First-principles data

r²SCAN+rVV10 predicts that orthorhombic CsLa$_2$Ag$_3$Te$_5$ (Cmcm) has an atomic volume of 32.8 Å³ per atom.

r²SCAN+U gives Ag3NiCoMnO6 (C2) an atomic volume of 11.5 Å³ per atom.

r2SCAN meta-GGA predicts that hexagonal Sc$_5$Ge$_3$ (P6$_3$/mcm) has an atomic volume of 20.1 Å³ per atom.

HSE06 hybrid DFT gives cubic yttria an atomic volume of 14.8 Å³ per atom. Measurements on it find a volume of 14.87 Å³/atom (diffraction).

r2SCAN meta-GGA gives ZrWRe2N6 (C2) an atomic volume of 11.5 Å³ per atom.

r2SCAN meta-GGA predicts that BaPO3F (Pnma) has an atomic volume of 15.1 Å³ per atom.

r2SCAN meta-GGA gives ScAl3 (I4/mmm) an atomic volume of 17.3 Å³ per atom.

r²SCAN+rVV10 predicts that PbInSeI (R3m) has an atomic volume of 34.1 Å³ per atom.